DFT results

Q: What does GW (G0W0 from r2SCAN) give for YCuTe2 (space group P2/m)?
A: The theoretical minimum direct band gap is 1.235 eV.

Task: estimate the DFT-HSE06 result for Sr4SbCl5 (space group Immm, No. 71).
Answer: theoretical minimum direct band gap 2.063 eV

Task: estimate the DFT-HSE06 result for silicon phosphide (space group R3m, No. 160) (on the lattice of GeP).
Answer: theoretical minimum direct band gap 2.291 eV
In the lab, unstrained SiP (Cmc21) shows a band gap of 1.71 eV.

Task: estimate the evGW0@r2SCAN result for ordered SbSeI0.75Cl0.25 (space group Cm, No. 8).
Answer: theoretical minimum direct band gap 1.101 eV

Task: estimate the DFT-HSE06 result for ordered ZnS0.4Se0.2Te0.4 (space group Cm, No. 8) (+2% biaxial strain in the (001) plane).
Answer: theoretical minimum direct band gap 1.955 eV, energy difference ΔE with respect to the unstrained lattice 5.523 meV atom⁻¹ and half-trace of the in-plane stress tensor (compression negative) 1.817 GPa

Q: What does DFT-HSE06 give for BaRaSe2 (space group R-3m, No. 166)?
A: The theoretical minimum direct band gap is 3.096 eV.

Q: What does WC give for ordered Hf0.5Ti0.5SnC2 (space group P3m1, No. 156) (-3% biaxial strain in the (11-20) plane)?
A: The theoretical minimum direct band gap is 1.098 eV.

Q: What does revPBE0 give for IrRbSe2 (space group R3m, No. 160)?
A: The theoretical minimum direct band gap is 2.870 eV.

Q: What does revM06 give for GaHg2NaTe4 (space group I-42m, No. 121) (on the lattice of AgHg2GaTe4)?
A: The theoretical minimum direct band gap is 2.446 eV.

Task: estimate the DD-RSH-CAM result for ordered Zn0.5Hg0.5O (space group R-3m, No. 166).
Answer: theoretical minimum direct band gap 3.186 eV

Q: What does DD-RSH-CAM give for 2H-CuYO2 (space group P6_3/mmc, No. 194) (-0.8% uniaxial strain along [0001])?
A: The theoretical minimum direct band gap is 5.135 eV.

Task: estimate the DFT-HSE06 result for NaLaAuAs (space group F-43m).
Answer: theoretical minimum direct band gap 0.900 eV

Q: What does vdW-DF3-opt1 give for MoSeTe (space group Pm, No. 6)?
A: The theoretical minimum direct band gap is 1.089 eV.

Q: What does HLE17 give for ZnBeSe2 (space group R3m, No. 160) (+2% uniaxial strain along [0001])?
A: The theoretical minimum direct band gap is 3.032 eV.

Q: What does DFT-r2SCAN give for Sc2InAl2N5 (space group R-3m) (-3.6% biaxial strain in the (0001) plane, other dimensions held)?
A: The theoretical minimum direct band gap is 1.850 eV.

Q: What does DFT-HSE06 give for B4NP2As (space group R3m, No. 160)?
A: The theoretical minimum direct band gap is 0.888 eV and the harmonic mean of the directional hole effective masses is 0.293 m_e.

Task: estimate the r2SCAN+rVV10 result for Rb2BaCd2O4 (space group C2/m).
Answer: theoretical minimum direct band gap 1.757 eV

Task: estimate the DFT-HSE06 result for copper magnesium tin sulfide (space group I-42m, No. 121).
Answer: theoretical minimum direct band gap 1.519 eV
In experiments on it, the band gap is 1.6 eV.

Q: What does B1WC give for ScAgTe2 (space group P-4m2, No. 115)?
A: The theoretical minimum direct band gap is 2.649 eV.

Q: What does HSEsol give for strontium peroxide (space group Cmcm, No. 63) (+2.25% uniaxial strain along [001], other dimensions held)?
A: The theoretical minimum direct band gap is 4.725 eV.

Q: What does HISS give for Be3HgS2Se2 (space group Pmm2, No. 25) (-0.8% biaxial strain in the (001) plane)?
A: The theoretical minimum direct band gap is 2.793 eV.

Task: estimate the DFT-HSE06 result for InCuBe2Te4 (space group I-42m, No. 121).
Answer: theoretical minimum direct band gap 2.058 eV and harmonic mean of the directional hole effective masses 0.254 m_e

Task: estimate the HSEsol result for ordered Mg0.25Cd0.75S (space group P3m1, No. 156) (+3% uniaxial strain along [0001], other dimensions held).
Answer: theoretical minimum direct band gap 2.323 eV, energy difference ΔE with respect to the unstrained lattice 6.563 meV atom⁻¹ and applied uniaxial stress (σ > 0 for tension) 2.891 GPa

Q: What does DFT-HSE06 give for ordered InAs0.5P0.25Sb0.25 (space group I-4, No. 82)?
A: The theoretical minimum direct band gap is 0.471 eV.